Simulation summary

formula, space group, functional, result, measured
orthorhombic barium zinc fluoride, No. 36, PBE0, volume 15 Å³ per atom, "volume = 14.79 Å³/atom (50 K, diffraction)"
δ-yttrium dihydride, -, HSE06+D3, energy of formation -0.9 eV per atom, formation enthalpy = -219.6 kJ/mol (quoted from Khatamian and Manchester's Y-H assessment)